Calculated properties

Q: What does LAK give for rhombohedral Nb3Ta2N5 (R-3m, rhombohedral)?
A: The calculated band gap is 0.00 eV.

Q: What does PBEsol give for Ge3Si5 (Cm) (-0.75% uniaxial strain along [100])?
A: The volume is 20.9 Å³ per atom.

Task: estimate the PBE result for monoclinic GeSn5N8 (Pm, monoclinic).
Answer: shortest distance from Ge to its first shell of neighbours 1.853 Å and longest distance from Ge to its first shell of neighbours 1.968 Å

Task: estimate the PBE result for orthorhombic Ge2SnTiO6 (Amm2, orthorhombic).
Answer: mean electron mass 0.66 electron masses

Q: What does PBEsol give for orthorhombic lanthanum gallium oxide (Imma, orthorhombic) (under biaxial strain of -1.6% in the (010) plane)?
A: The volume is 11.5 Å³ per atom.
In experiments on unstrained LaGaO3 (Pnma), the volume is 11.78 Å³/atom (diffraction).

Task: estimate the PBE result for monoclinic NiPdGe2Co4O8 (C2/m, monoclinic).
Answer: volume 10.4 Å³ per atom

Q: What does MACE-MPA-0 (machine-learned potential) give for Ruddlesden-Popper HfSr2O4 (under biaxial strain of +1.6% in the (100) plane)?
A: The volume is 15.9 Å³ per atom.

Q: What does PET-OMat-S (machine-learned potential) give for monoclinic Ni2CoRuSi8 (Cm, monoclinic)?
A: The lowest optical phonon at the zone centre (negative if imaginary) is 89.51 cm⁻¹.

Q: What does r2SCAN give for orthorhombic WLa2O6 (P212121, orthorhombic) (+2% [010] uniaxial strain, lateral dimensions fixed)?
A: The mean distance to the nearest neighbour is 2.037 Å, the shortest distance from La to its first shell of neighbours is 2.369 Å and the longest distance from La to its first shell of neighbours is 2.707 Å.

Task: estimate the PBEsol result for SnHfO3 (Pm-3m) (at 3 GPa) (remark: without LO-TO splitting).
Answer: top optical phonon 618 cm⁻¹

Task: estimate the r2SCAN result for monoclinic Ti2Co3PtSi2 (Pm, monoclinic).
Answer: density of states within about 0.2 eV of the Fermi level 0.730 states/eV per atom

Q: What does PBEsol give for GeSi2O6 (C2) (+1.6% uniaxial strain along [001])?
A: The lattice constant a is 8.611 Å, the lattice constant b is 4.914 Å, the lattice constant c is 5.611 Å, the density is 3.145 g/cm³, the mean distance to the nearest neighbour is 1.650 Å and the shortest distance from Si to its first shell of neighbours is 1.633 Å.

Q: What does PBE give for tetragonal Cd3S2Se (I-4m2, tetragonal)?
A: The lowest optical phonon at the zone centre (negative if imaginary) is 43.70 cm⁻¹.

Task: estimate the PBE+D3(BJ) result for rhombohedral TlLuPI (R3m, rhombohedral) (under biaxial strain of -3.6% in the (0001) plane) (remark: without LO-TO splitting).
Answer: top optical phonon 285 cm⁻¹

Q: What does RPBE give for monoclinic Ni3PtGe2Si2 (Pm, monoclinic) (under biaxial strain of +3% in the (001) plane)?
A: The density of states within about 0.2 eV of the Fermi level is 0.278 states/eV per atom.

Task: estimate the PBEsol result for zinc-blende GaSb (F-43m).
Answer: volume 28.6 Å³ per atom

Q: What does r2SCAN give for tetragonal MgSrTe2 (P4/mmm, tetragonal)?
A: The energy of formation is -1.37 eV per atom.

Task: estimate the r2SCAN result for trigonal MgPb2Se2Te (P-3m1, trigonal).
Answer: mean electron mass 0.24 electron masses

Q: What does MACE-MPA-0 (machine-learned potential) give for monoclinic HfMgSi2O7 (C2, monoclinic) (uniaxial strain ε = -1.5% along [010])?
A: The energy relative to the unstrained cell is 1.321 meV/atom and the uniaxial stress, positive in tension is -2.364 GPa.

Task: estimate the SevenNet-0 (machine-learned potential) result for GaAl2AsSb2 (P3m1).
Answer: volume 27.8 Å³ per atom

Task: estimate the rSCAN result for antifluorite dilithium telluride (uniaxial strain ε = +0.75% along [001]).
Answer: lowest optical phonon at the zone centre (negative if imaginary) 245.7 cm⁻¹

Q: What does PBEsol give for rhombohedral indium trifluoride (R-3c, rhombohedral)?
A: The lowest optical phonon at the zone centre (negative if imaginary) is 109.8 cm⁻¹, the mean electronic relative permittivity is 2.344, the long-wavelength refractive index (mean over directions) is 1.531 and the birefringence (extraordinary less ordinary index) is 0.017.
In the lab, it shows a refractive index of 1.453 (at 589 nm).

Task: estimate the rev-vdW-DF2 result for rhombohedral GeGa2Te4 (R3m, rhombohedral) (under biaxial strain of -0.8% in the (0001) plane).
Answer: volume 26.9 Å³ per atom

Task: estimate the CHGNet 0.3.0+D3(BJ) (machine-learned potential) result for orthorhombic ZnMg2O3 (Immm, orthorhombic) (under biaxial strain of +3% in the (001) plane).
Answer: volume 9.9 Å³ per atom

Task: estimate the MACE-MPA-0 (machine-learned potential) result for tetragonal Fe2VTi (P4/mmm, tetragonal).
Answer: elastic constant C44 86.93 GPa, Poisson's ratio (Hill average) 0.282, longitudinal speed of sound in a polycrystal 6.161 km/s, transverse speed of sound in a polycrystal 3.396 km/s and elastic Debye temperature 487.3 K

Task: estimate the HSE06 result for AuHO (Aem2) (-2.4% biaxial strain in the (100) plane) (remark: doubtful: the step to a band edge, which was taken from another method's bands, may not hold here).
Answer: calculated smallest direct gap 1.327 eV

Task: estimate the PET-OMat-S+D3(BJ) (machine-learned potential) result for monoclinic Sr2CP2Cl2 (C2/m, monoclinic) (-3% (001) biaxial strain, out-of-plane dimension fixed).
Answer: lowest optical phonon at the zone centre (negative if imaginary) 42.18 cm⁻¹

Task: estimate the WC result for hexagonal tantalum monophosphide (P-6m2, hexagonal).
Answer: energy of formation -1.01 eV per atom

Task: estimate the PBE result for monoclinic Cu4AgAs3S4 (Pm, monoclinic) (under biaxial strain of +0.75% in the (001) plane).
Answer: longest distance from Ag to its first shell of neighbours 2.787 Å and strain normal to the (001) plane -0.766 %

Q: What does PBEsol give for tetragonal TaTiC2 (P4/mmm, tetragonal) (uniaxial strain ε = +1% along [100])?
A: The lattice constant c is 4.366 Å, the density is 9.958 g/cm³, the mean distance to the nearest neighbour is 2.183 Å, the shortest distance from Ta to its first shell of neighbours is 2.183 Å, the longest distance from Ta to its first shell of neighbours is 2.197 Å and the mean transverse strain is -0.220 %.

Q: What does PBE give for cubic perovskite barium zirconium oxide (starting from the R3m structure)?
A: The volume is 15.2 Å³ per atom.
In the lab, it shows a volume of 14.73 Å³/atom (diffraction).

Q: What does PBE give for tetragonal TiZrCa2O6 (P4/mmm, tetragonal)?
A: The lowest optical phonon at the zone centre (negative if imaginary) is -205.4 cm⁻¹ and the mean electronic relative permittivity is 5.321.